Computed values

crystal, symmetry, system, method, remark, result, lab value
face-centered cubic Pd, -, -, r²SCAN, -, G_iso 57.0 GPa; aggregate Young's modulus 155 GPa; C11 232 GPa; C12 157 GPa; C13 157 GPa; C33 232 GPa, "shear modulus 43 GPa (polycrystal), Young's modulus 124 GPa (298 K), C11 227 GPa (fcc, 300 K), C12 175.2 GPa (280 K)"
L12 FeNi₃, Pm3̄m, -, r²SCAN0, -, V/N 11.1 Å^3/atom, volume 11.14 Å³/atom (diffraction)
TlSe-type TlInSe₂, -, -, AM05, -, V/N 28.0 Å^3/atom, volume 27.90 Å³/atom (diffraction)
monoclinic SrCrO₄, -, -, RPBE, -, enthalpy of formation -2.31 eV per atom, formation enthalpy -1435 kJ/mol (monoclinic)
LiNiPO4, Pnma, -, PBE+U, in its own antiferromagnetic order, net spin moment 0.00 μ_B/atom, -
TlTiO(PO₄), Pna2₁, -, "r²SCAN, corrected for spin-orbit coupling", -, enthalpy of formation -2.54 eV per atom, -
ilmenite FeTiO3, R-3, -, LAK, -, C33 260 GPa; C44 57.1 GPa; C66 96.8 GPa, -
AsI₃, R3̄, -, BLYP, it relaxed far from the starting structure, "calculated smallest direct band-gap energy Eg,dir 2.39 eV", -
CdI2-type MnI₂, -, -, r²SCAN+D4, -, "calculated smallest direct band-gap energy Eg,dir 2.57 eV", "MnI2 (P-3m1): band gap 4.4 eV (film, 1 layer, scanning tunnelling microscopy and spectroscopy)"
B1 RbBr, -, -, HSE06, -, zone-center TO phonon frequency 79.6 cm^-1, zone-centre TO phonon 88 cm⁻¹ (infrared reflectivity oscillator fit)
ZrCl₄, P2/c, -, revPBE, it relaxed far from the starting structure, lattice parameter a 8.006 Å; length of lattice vector b 9.590 Å; lattice parameter c 6.471 Å; β 100.16 degrees, "a = 6.361, b = 7.407, c = 6.256 Å (X-ray diffraction, on the paper's own axes)"
ilmenite CoTiO₃, -, -, LDA, "the same as without the splitting, since it is a metal in LDA", highest vibrational frequency at Γ including longitudinal-transverse optical splitting 617 cm^-1, -
CsCl-type TiNi, -, -, r²SCAN, -, spin moment at the Ti site 0.00 Bohr magnetons; spin moment at the Ni site 0.00 Bohr magnetons, -
Mn₁₅Si₂₆, I4̄2d, -, BLYP, -, enthalpy of formation -0.09 eV per atom, -
SrGa₂S₄, Fddd, -, r²SCANh, -, V/N 23.6 Å^3/atom, -
monoclinic B2S3, P21/c, -, r²SCAN, -, enthalpy of formation -0.50 eV per atom, "formation enthalpy -60.3 kcal/mol, or -0.523 eV/atom (298.15 K, crystalline)"
rutile NiF₂, -, -, "r²SCAN+U, at 300 K with vibrations", -, V/N 11.3 Å^3/atom, volume 11.11 Å³/atom (diffraction)
α-SrSiO₃, C2/c, -, RPBE, -, V/N 15.9 Å^3/atom, "volume 14.87 Å³/atom (293 K, diffraction)"
HgIn₂Te₄, I4̄2m, -, B3LYP, -, "calculated smallest direct band-gap energy Eg,dir 1.32 eV", "band gap 0.9 eV (defect stannite, single crystal, 300 K, direct, E perpendicular to c, electroreflectance)"
NaBrO₃, P2₁3, -, r²SCAN, -, C33 62.5 GPa; C44 16.7 GPa; C66 16.7 GPa, "C44 15 GPa (cubic, single crystal, 298 K)"
double perovskite Cs₂NaFeCl₆, Fm3̄m, -, LAK, -, spin moment at the Fe site 4.08 Bohr magnetons, "ordered moment 3.4 μB (for Fe, 1.5 K, neutron powder diffraction)"
δ-NaAsSe₂, -, cell and ions relaxed in r2SCAN+rVV10, CAM-B3LYP, -, calculated band gap 4.10 eV, "NaAsSe2 (gamma, monoclinic Pc): band gap 1.87 eV (powder, 300 K, diffuse reflectance)"
rock-salt CoO, Fm-3m, -, r²SCAN+D4, in its own antiferromagnetic order, net spin moment 0.00 μ_B/atom, -
Pb₇O₄(BO₃)Br₃, C2/c, geometry: r2SCAN, G0W0 from r²SCAN, -, "calculated smallest direct band-gap energy Eg,dir 3.36 eV", -